[DFT-PBEsol] Li3As (space group P63/mmc): density ρ = 2.486 g/cm^3, cell length a = 4.357 Å, lattice parameter c = 7.778 Å, mean distance d_avg of the 11 nearest atoms from the As site = 2.700 Å [expt.: density 2.42 g/cm³ (Na3As type), a = 4.377, c = 7.801 Å (Na3As type)]
[DFT-PBEsol] diamond-cubic Ge (space group Fd-3m): density ρ = 5.247 g/cm^3, average nearest-neighbor distance = 2.462 Å, cell length a = 5.687 Å, mean distance d_avg of the 4 nearest atoms from the Ge site = 2.462 Å [expt.: density 5.32 g/cm³ (fcc, 293 K), a = 5.657 Å (diamond)]
[DFT-PBEsol] ordered Ge0.1Si0.9 (space group I-4m2): density ρ = 2.667 g/cm^3, average nearest-neighbor distance = 2.357 Å, cell length a = 3.856 Å, lattice parameter c = 27.25 Å, mean distance d_avg of the 4 nearest atoms from the Ge site = 2.385 Å
[DFT-PBE] ZrOS (space group P213): density ρ = 4.882 g/cm^3, average nearest-neighbor distance = 2.260 Å, cell length a = 5.744 Å, mean distance d_avg of the 3 nearest atoms from the Zr site = 2.096 Å [expt.: density 4.87 g/cm³ (cubic), a = 5.7 Å (cubic)]
[DFT-PBE] ScBiAl2O6 (space group R3): density ρ = 6.251 g/cm^3, average nearest-neighbor distance = 1.972 Å, cell length a = 5.273 Å, lattice parameter c = 13.37 Å, mean distance d_avg of the 3 nearest atoms from the Al site = 1.901 Å
[DFT-PBEsol] Li2HfMoO6 (space group R3): density ρ = 5.756 g/cm^3, average nearest-neighbor distance = 1.937 Å, cell length a = 5.218 Å, lattice parameter c = 14.11 Å, mean distance d_avg of the 6 nearest atoms from the Hf site = 2.077 Å
[DFT-PBEsol] HfO (space group Fm-3m): density ρ = 14.11 g/cm^3, average nearest-neighbor distance = 2.254 Å, cell length a = 4.507 Å, mean distance d_avg of the 6 nearest atoms from the O site = 2.254 Å
[DFT-PBEsol] spinel MgRh2O4 (space group Fd-3m): density ρ = 6.302 g/cm^3, average nearest-neighbor distance = 2.018 Å, cell length a = 8.527 Å, mean distance d_avg of the 6 nearest atoms from the Rh site = 2.043 Å [expt.: a = 8.53 Å (spinel)]
[DFT-PBE] Co2ZrSi6 (space group I4/mmm): density ρ = 4.686 g/cm^3, average nearest-neighbor distance = 2.375 Å, cell length a = 3.671 Å, lattice parameter c = 19.86 Å, mean distance d_avg of the 8 nearest atoms from the Zr site = 2.809 Å
[DFT-PBE] wurtzite AlP: density ρ = 2.307 g/cm^3, average nearest-neighbor distance = 2.382 Å, cell length a = 3.886 Å, lattice parameter c = 6.380 Å, mean distance d_avg of the 4 nearest atoms from the Al site = 2.384 Å [expt.: AlP (F-43m): density 2.424 g/cm³]
[DFT-PBE] K2TlVF6 (space group Fm-3m): density ρ = 3.874 g/cm^3, average nearest-neighbor distance = 2.282 Å, cell length a = 9.155 Å, mean distance d_avg of the 6 nearest atoms from the V site = 1.957 Å
[DFT-r2SCAN] In5GaAs6 (space group P-4m2): density ρ = 5.502 g/cm^3, average nearest-neighbor distance = 2.604 Å, cell length a = 4.266 Å, lattice parameter c = 18.13 Å, mean distance d_avg of the 4 nearest atoms from the As site = 2.615 Å
[DFT-PBEsol] CuZrTeO6 (space group P42nm): density ρ = 5.959 g/cm^3, average nearest-neighbor distance = 1.969 Å, cell length a = 4.762 Å, lattice parameter c = 9.298 Å, mean distance d_avg of the 6 nearest atoms from the Te site = 1.943 Å
[DFT (LDA)] HfTiVN3 (space group P3m1): density ρ = 9.275 g/cm^3, average nearest-neighbor distance = 2.101 Å, cell length a = 3.016 Å, lattice parameter c = 7.256 Å, mean distance d_avg of the 6 nearest atoms from the V site = 2.077 Å
[DFT-PBEsol] Cu3NbO4 (space group P-43m): density ρ = 4.346 g/cm^3, average nearest-neighbor distance = 1.987 Å, cell length a = 5.102 Å, mean distance d_avg of the 4 nearest atoms from the O site = 2.071 Å
[DFT (LDA)] Pd2HgNiO4 (space group C2/m): density ρ = 8.906 g/cm^3, average nearest-neighbor distance = 1.944 Å, cell length a = 11.80 Å, unit-cell parameter b = 2.879 Å, lattice parameter c = 5.913 Å, lattice angle β of the conventional cell = 95.60 °
[DFT-PBE] GeGa2Te4 (space group I-4m2): density ρ = 6.097 g/cm^3, average nearest-neighbor distance = 2.829 Å, cell length a = 5.857 Å, lattice parameter c = 11.47 Å, mean distance d_avg of the 6 nearest atoms from the Ga site = 2.892 Å
[DFT-PBE] AuAsS (space group Pnma): density ρ = 7.095 g/cm^3, average nearest-neighbor distance = 2.356 Å, cell length a = 11.95 Å, unit-cell parameter b = 4.105 Å, lattice parameter c = 5.801 Å, mean distance d_avg of the 4 nearest atoms from the Au site = 2.533 Å
[DFT (LDA)] NaBSe2 (space group P3m1): density ρ = 3.976 g/cm^3, average nearest-neighbor distance = 2.162 Å, cell length a = 3.562 Å, lattice parameter c = 7.287 Å, mean distance d_avg of the 4 nearest atoms from the Na site = 2.708 Å
[DFT-PBE] NaNSe2 (space group Imm2): density ρ = 2.788 g/cm^3, average nearest-neighbor distance = 1.958 Å, cell length a = 5.338 Å, unit-cell parameter b = 7.393 Å, lattice parameter c = 5.884 Å, average Se-site bond length (first coordination sphere) = 1.809 Å
[DFT-r2SCAN] NbZr2TiSi8 (space group Amm2): density ρ = 4.850 g/cm^3, average nearest-neighbor distance = 2.531 Å, cell length a = 7.260 Å, unit-cell parameter b = 3.603 Å, lattice parameter c = 14.34 Å, mean distance d_avg of the 10 nearest atoms from the Nb site = 2.710 Å
[DFT-PBEsol] VWO5 (space group Amm2): density ρ = 6.002 g/cm^3, average nearest-neighbor distance = 1.869 Å, cell length a = 3.723 Å, unit-cell parameter b = 3.753 Å, lattice parameter c = 12.47 Å, mean distance d_avg of the 5 nearest atoms from the V site = 1.891 Å
[DFT-PBEsol] Ru2N (space group R-3m): density ρ = 11.10 g/cm^3, average nearest-neighbor distance = 2.113 Å, cell length a = 2.720 Å, lattice parameter c = 15.14 Å, mean distance d_avg of the 3 nearest atoms from the Ru site = 2.113 Å
[DFT-r2SCAN] Pt2NI (space group P-4m2): density ρ = 11.69 g/cm^3, average nearest-neighbor distance = 2.230 Å, cell length a = 3.419 Å